Calculated properties

Cs₄SrCo₃F₁₂ in No. 1 | PBE+U | maximum local spin moment: 2.790 μ_B
Bi₂FeAlO₆ in No. 146, +1% (0001) biaxial strain | DFT-PBEsol (remark: not the ground state) | maximum local spin moment: 3.919 μ_B | elastic strain energy: 2.431 meV/atom | average in-plane stress (σxx + σyy)/2 (tensile > 0): 3.453 GPa
BaNiAuAl2 in P4/nmm | DFT-PBE | maximum local spin moment: 0.000 μ_B
Rb₂CoNi₃F₁₀ in No. 2 | PBE+U | maximum local spin moment: 2.800 μ_B
LiVF3 in P63/mmc | DFT-PBEsol (remark: not the ground state) | maximum local spin moment: 2.190 μ_B
CoCu₃ in No. 65, -1.5% (001) biaxial strain | DFT-PBE | maximum local spin moment: 1.342 μ_B
Ba₃FeTa₂O₉ in No. 12 | DFT (r2SCAN) | maximum local spin moment: 3.660 μ_B
NiAs₂O₄ in No. 135 | DFT-PBE | maximum local spin moment: 1.559 μ_B
Co₂V₄Si₅ in No. 72 | DFT-PBE | maximum local spin moment: 0.240 μ_B
CrNbS₄ in No. 65 | DFT-PBE (remark: doubtful: differences from other cells or methods may come from unequal k-meshes, smearings or other settings) | maximum local spin moment: 2.107 μ_B
manganese iodide in No. 12, +3.6% strain along [010], no Poisson relaxation | DFT (LDA) | maximum local spin moment: 4.184 μ_B | elastic strain energy: 6.841 meV/atom | longitudinal stress in uniaxial tension (+) or compression (−): 1.880 GPa [experiment: unstrained MnI2 (trigonal, P-3m1): ordered moment = 4.6 μB (for Mn, 1.3 K)]
silver chromite in No. 10 | PBEsol+U | maximum local spin moment: 2.919 μ_B
NiCuCd₃P₁₀ in No. 160 | DFT-PBE | maximum local spin moment: 0.000 μ_B
VZrSe4 in P-6m2 | vdW-DF2 | maximum local spin moment: 1.173 μ_B
Gd₄Pd₄Ga₂Si in No. 15 | PBE+U | maximum local spin moment: 6.980 μ_B
Li₅VNi₄O₁₀ in No. 166 | DFT (r2SCAN) | maximum local spin moment: 1.640 μ_B
lithium manganese orthosilicate in No. 42, +0.5% (100) biaxial strain | DFT-PBEsol | maximum local spin moment: 4.338 μ_B | elastic strain energy: 0.169 meV/atom | average in-plane stress (σxx + σyy)/2 (tensile > 0): 0.883 GPa
KBeMnF₆ in No. 11 | PBE+U | maximum local spin moment: 3.850 μ_B
Cu2NiSe3 in P-6m2, at 6 GPa | DFT-PBE | maximum local spin moment: 0.333 μ_B
Mg₁₅Eu₄Cu₄Al in No. 65 | PBE+U | maximum local spin moment: 6.760 μ_B
BaSrCr₂O₆ in No. 225, +1% (001) biaxial strain | DFT-PBE (remark: doubtful: differences from other cells or methods may come from unequal k-meshes, smearings or other settings) | maximum local spin moment: 1.413 μ_B
CoGa2O4 in Fd-3m | DFT (r2SCAN) (remark: not the ground state) | maximum local spin moment: 2.459 μ_B
CaCrF₄ in No. 140, magnetic ordering: ferromagnetic | DFT (r2SCAN) | maximum local spin moment: 3.734 μ_B
Ba₃Sr₂Cr₅O₁₄ in No. 164 | DFT (r2SCAN) | maximum local spin moment: 2.740 μ_B
Hf2TiVO8 in Cm | PBE0 | maximum local spin moment: 0.748 μ_B
Cs₃Ni₂F₇ in No. 139 | PBE+U | maximum local spin moment: 1.830 μ_B
SiVN₂F₂ in No. 6 | DFT (r2SCAN) | maximum local spin moment: 0.734 μ_B
Sr₃MnFeO₆ in No. 167 | DFT (r2SCAN) | maximum local spin moment: 3.720 μ_B
2H-barium manganite in No. 194 | rSCAN (remark: not the ground state) | maximum local spin moment: 2.795 μ_B [experiment: ordered moment = 1.31 μB (for Mn, 1.7 K, neutron powder diffraction)]
Sr2Mn2O5 in Pbam | DFT (r2SCAN) | maximum local spin moment: 3.680 μ_B [experiment: ordered moment = 3.44 μB (for Mn, at 20 K, by neutron diffraction, on a powder)]
CuZn₅O₆ in No. 8 | DFT (LDA) | maximum local spin moment: 0.001 μ_B
nickel tantalate in No. 2 | vdW-DF-C09 | maximum local spin moment: 1.534 μ_B [experiment: NiTa2O6 (P42/mnm): ordered moment = 1.6 μB (for Ni, 1.5 K, neutron powder diffraction)]